Calculated properties

formula & space group & case & measured & theory & static dielectric constant \\
\hline
Sr2HgF6 & Immm & - & - & DFT (PBEsol) & 9.0 \\
rhombohedral LaAlO$_{3}$ & - & [1-100], [11-20] shear strain component = +2.25% & unstrained LaAlO3 (perovskite, R-3c): static permittivity = 24 (300 K, length-dependent impedance measurement) & DFT (r2SCAN) & 26.4 \\